* scandium oxyfluoride in Fddd, No. 70: r²SCAN electron mass (along a) 1.8 m_e, electron mass (along b) 1.9 m_e, electron mass (along c) 2.1 m_e
* germanium in Pbcm, No. 57: r²SCAN electron mass (along b) 0.13 m_e, electron mass (along a) 0.20 m_e, electron mass (along c) 0.41 m_e; vs experiment: Ge (Fd-3m): electron mass 1.64 m_e (heavy electrons (larger of two masses)), electron mass 0.12 mₑ (a conductivity mass)
* NaPb2LaCl8 in P2/m: r2SCAN+rVV10 electron mass (along b) 0.64 m_e, electron mass (at 8° from c) 2.0 m_e, electron mass (at 8° from the normal to the bc plane) 17 m_e
* SrDy<sub>2</sub>O<sub>4</sub> in Pnma, No. 62: r²SCAN electron mass (along b) 0.54 m_e, electron mass (along c) 0.82 m_e, electron mass (along a) 1.3 m_e
* inverse spinel cobalt orthotitanate in Imma, No. 74: r2SCAN+U electron mass (along b) 1.0 m_e, electron mass (along a) 1.4 m_e, electron mass (along c) 2.8 m_e
* C4H5N3 in C2/c: r2SCAN+rVV10 electron mass (along b) 2.2 m_e, electron mass (at 13° from the normal to the bc plane) 4.4 m_e, electron mass (at 13° from c) 8.7 m_e
* BaZn<sub>2</sub>As<sub>2</sub> in Fddd, No. 70: r2SCAN+rVV10 electron mass (along a) 0.15 m_e, electron mass (along b) 0.44 m_e, electron mass (along c) 0.94 m_e
* NaHoSiO<sub>4</sub> in Pnma, No. 62: r²SCAN electron mass (along c) 0.51 m_e, electron mass (along b) 0.51 m_e, electron mass (along a) 0.52 m_e